DFT results

GeBi2Te4 (space group R3m)
functional: DFT (PBE)
computed Eg^dir: 0.379 eV
lab value: GeBi2Te4 (R-3m): band gap = 0.2 eV

MnP-type NiSi(001) slab (space group Pnma, #62), 11.0 Å film
functional: DFT (PBEsol)
work function φ: 4.48 eV
lab value: NiSi (Pnma): work function = 4.82 eV

RbBr, (001) thin film, about 10 Å thick, with K for the outermost Rb
functional: vdW-DF-C09
computed band gap: 4.50 eV

Mo2CoS4 (space group C2/m), (010) surface, 8.0 Å film
functional: DFT (PBE)
average nearest-neighbor distance: 2.282 Å
film thickness measured between the outermost atomic centers: 6.915 Å
closest atom–atom distance: 2.136 Å